Simulation summary

compound	space group	functional	volume [Å³/atom]	lab value
Bi2Al4O9	Pbam	r2SCAN	12	volume 11.91 Å³/atom (300 K, diffraction)
Be2Ir2B	P4/nmm	r2SCAN	10	-